DFT results

Task: estimate the AM05 result for BaGa2As2 (space group P21/c, no. 14).
Answer: theoretical electronic band gap 1.2 eV

As measured, InGaO3 (β-Ga2O3 type, C2/m) has a band gap of 3.3 eV (approximate).
Task: estimate the HSE06@PBE result for InGaO3 (space group R32).
Answer: theoretical electronic band gap 3.2 eV

Q: What does PBE0 give for ordered Mg0.5Cd0.5Te0.25Se0.75 (space group R3m, no. 160)?
A: The theoretical electronic band gap is 2.5 eV.

Task: estimate the PBE result for Sr2TiNbO6 (space group P4/mmm) (-0.8% biaxial strain in the (110) plane).
Answer: theoretical electronic band gap 0.0 eV

Q: What does GW (G0W0 from PBE) give for ordered Ge0.5Si0.5O2 (space group Cmmm, no. 65) (on the lattice of SnSiO4)?
A: The theoretical electronic band gap is 2.6 eV.

Task: estimate the PBEsol result for Si2GeO6 (space group C222, no. 21) (at 10 GPa).
Answer: theoretical electronic band gap 4.8 eV

Q: What does HSE06 give for PbGe2SiO8 (space group Pmmm, no. 47)?
A: The theoretical electronic band gap is 1.7 eV.

Task: estimate the PBE result for MnFeCo2Ni4 (space group Pmm2, no. 25).
Answer: theoretical electronic band gap 0.0 eV

Q: What does PBE give for ordered AuAl1.25Ga0.75 (space group P-42m, no. 111)?
A: The theoretical electronic band gap is 0.0 eV.

Experiment gives MnTe (P63/mmc) a band gap of 1.3 eV (roughly, an indirect gap, at liquid-helium temperature, on a bulk sample).
Task: estimate the r2SCAN result for manganese telluride (space group P63/mmc, no. 194) (+2% biaxial strain in the (11-20) plane) (remark: doubtful: the gap is so narrow that the bands may be crossed or inverted).
Answer: theoretical electronic band gap 0.1 eV

In experiments on HgI (I4/mmm), the band gap is 2.37 eV (at 300 K, by optical absorption, on a single crystal).
Q: What does GW (G0W0 from PBE) give for moschelite (HgI) (space group I4/mmm)?
A: The theoretical electronic band gap is 2.4 eV.

Task: estimate the HSEsol result for AuVOSe (space group Pmm2, no. 25).
Answer: theoretical electronic band gap 0.0 eV

Q: What does LAK give for HfZr2SnSe8 (space group Cm, no. 8)?
A: The theoretical electronic band gap is 0.6 eV.

Task: estimate the GLLB-SC result for Zn3S2Se (space group P3m1).
Answer: theoretical electronic band gap 2.8 eV

Q: What does PBEsol+U give for Bi2ScAlO6 (space group P4/mmm, no. 123)?
A: The theoretical electronic band gap is 0.9 eV.

In experiments on unstrained Ta2O5 (Amm2), the band gap is 4.0 eV (powder, diffuse reflectance).
Q: What does PBE give for tantalum pentoxide (space group Pbam, no. 55) (+2.4% biaxial strain in the (010) plane, other dimensions held)?
A: The theoretical electronic band gap is 2.9 eV.

Task: estimate the HSE03 result for lithium orthotitanate (space group Cmcm, no. 63).
Answer: theoretical electronic band gap 6.1 eV

Measurements on In0.5Ga0.5N (alloy, wurtzite, P63mc) find a band gap of 1.75 eV (film, 295 K, optical absorption).
Task: estimate the rSCAN result for ordered In0.5Ga0.5N (space group P63mc, no. 186) (at 8 GPa).
Answer: theoretical electronic band gap 0.8 eV

Q: What does PBEsol+U give for a two-dimensional crystal of SnGeRhVTe6?
A: The theoretical electronic band gap is 0.6 eV.

Task: estimate the PBEsol result for ordered Al0.5In0.5GaO3 (space group P-3m1, no. 164).
Answer: theoretical electronic band gap 2.2 eV

Task: estimate the PBEsol0 result for AlBN2 (space group P-6m2, no. 187).
Answer: theoretical electronic band gap 4.2 eV

Task: estimate the r2SCAN result for SrCaGaTaO6 (space group I-4, no. 82) (+3.6% biaxial strain in the (001) plane, other dimensions held).
Answer: theoretical electronic band gap 4.4 eV

Q: What does HSE06+D3(BJ)-ATM give for MgZn2Te3 (space group Imm2, no. 44)?
A: The theoretical electronic band gap is 2.5 eV.

Q: What does PBE give for CsGaOS (space group Pmm2)?
A: The theoretical electronic band gap is 0.2 eV.